DFT-PBEsol run on Pb5Se4Te (space group C2/m), at 0.5 GPa finished: cell volume per atom = 29.1 Å^3/atom
r²SCAN+rVV10 run on trigonal MgGe2HfO5 (space group P3m1) finished: cell volume per atom = 15.0 Å^3/atom
DFT (LDA) run on hexagonal mercuric sulfide (space group P6_3/mmc) finished: cell volume per atom = 20.3 Å^3/atom [expt.: HgS (F-43m): volume 25.05 Å³/atom (diffraction)]
DFT (LDA) run on trigonal Hf2SSe3 (space group P3m1) finished: cell volume per atom = 22.6 Å^3/atom
DFT-PBEsol run on cubic Ga4As3P (space group P-43m) finished: cell volume per atom = 22.0 Å^3/atom
SevenNet-0 (machine-learned potential) run on SnGeSi2O8 (space group P2/m), +3% uniaxial strain along [010] finished: cell volume per atom = 9.6 Å^3/atom
PET-MAD-S 1.6+D3(BJ) (machine-learned potential) run on NaCl-type barium selenide finished: cell volume per atom = 36.0 Å^3/atom [expt.: volume 35.94 Å³/atom (diffraction)]
DFT-PBEsol run on monoclinic HfTi5N6 (space group C2/m), [100] axis strained uniaxially by +0.8% finished: cell volume per atom = 9.8 Å^3/atom
DFT-r2SCAN run on monoclinic Ge6SiC5 (space group Cm) finished: cell volume per atom = 13.3 Å^3/atom
DFT-PBEsol run on CoCu (space group Imma) finished: cell volume per atom = 10.9 Å^3/atom
SevenNet-l3i5 (machine-learned potential) run on Hg2STe (space group R3m) finished: cell volume per atom = 32.0 Å^3/atom
r²SCAN+D3(BJ) run on trigonal Cd2ZnCl6 (space group P-3m1), [11-20] axis strained uniaxially by +4.5% finished: cell volume per atom = 23.7 Å^3/atom
GFN1-xTB (tight binding) run on tetragonal Al5PAs4 (space group I-4m2) finished: cell volume per atom = 21.6 Å^3/atom
PET-OMAD-S (machine-learned potential) run on hexagonal Ti4CdAlC2 (space group P-6m2), biaxially strained by +1.6% in the (10-10) plane finished: cell volume per atom = 14.4 Å^3/atom
DFT-PBE run on orthorhombic Hf4Ti4Si5 (space group Cmmm), biaxially strained by -1.5% in the (001) plane finished: cell volume per atom = 18.2 Å^3/atom
PET-OMAD-S (machine-learned potential) run on triclinic SnGeBi2Te5 (space group P1), P1 ordering, 44% unlike pairs finished: cell volume per atom = 32.2 Å^3/atom
EAM (force field) run on monoclinic CoAu2Cu (space group C2/m) finished: cell volume per atom = 14.4 Å^3/atom
PET-MAD-S 1.6 (machine-learned potential) run on tetragonal PZT 50/50 (space group P4mm), [110] axis strained uniaxially by +1.5% finished: cell volume per atom = 13.8 Å^3/atom
DFT-PBEsol run on orthorhombic Au7Ag (space group Pmmm) finished: cell volume per atom = 16.9 Å^3/atom
DFT-PBEsol run on NiSi (space group Cmmm) finished: cell volume per atom = 11.1 Å^3/atom [expt.: NiSi (Pnma): volume 12.09 Å³/atom (diffraction)]
PET-OMat-S (machine-learned potential) run on orthorhombic hafnium orthosilicate (space group Cmmm), [001] axis strained uniaxially by +1.5% finished: cell volume per atom = 10.4 Å^3/atom [expt.: unstrained HfSiO4 (I41/amd): volume 10.73 Å³/atom (diffraction)]
PBE+U run on hexagonal Ni2InAlO5 (space group P6_3/mmc) finished: cell volume per atom = 11.5 Å^3/atom
r²SCAN+D3(BJ)-ATM run on orthorhombic copper aluminum telluride (space group Amm2) finished: cell volume per atom = 25.2 Å^3/atom
DFT-PBEsol run on trigonal Ga4Al2N3P3 (space group P3m1) finished: cell volume per atom = 15.1 Å^3/atom
DFT-PBEsol run on tetragonal Ba2ZrPbO6 (space group P4/mmm) finished: cell volume per atom = 15.1 Å^3/atom
SCAN run on 3C-silicon carbide finished: cell volume per atom = 10.4 Å^3/atom [expt.: volume 10.35 Å³/atom (diffraction)]
DFT (LDA) run on trigonal MgCuO2 (space group P3m1), P3m1 ordering, 38% unlike pairs (remark: doubtful) finished: cell volume per atom = 10.6 Å^3/atom
revPBE run on wurtzite indium(III) antimonide finished: cell volume per atom = 37.0 Å^3/atom [expt.: InSb (F-43m): volume 33.85 Å³/atom (diffraction)]
DFT-r2SCAN run on tetragonal LiAg2Al (space group P4/mmm), biaxially strained by +1.5% in the (001) plane finished: cell volume per atom = 15.9 Å^3/atom [expt.: unstrained LiAg2Al (Fm-3m): volume 15.74 Å³/atom (diffraction)]
DFT-PBE run on Ta4Co2B (space group Fd-3m) finished: cell volume per atom = 14.5 Å^3/atom
DFT-PBE run on Na6SbBi (space group P-6m2), -0.5% uniaxial strain along [1-100] finished: cell volume per atom = 30.7 Å^3/atom
DFT-PBE run on rhombohedral CSi3 (space group R3m) finished: cell volume per atom = 14.8 Å^3/atom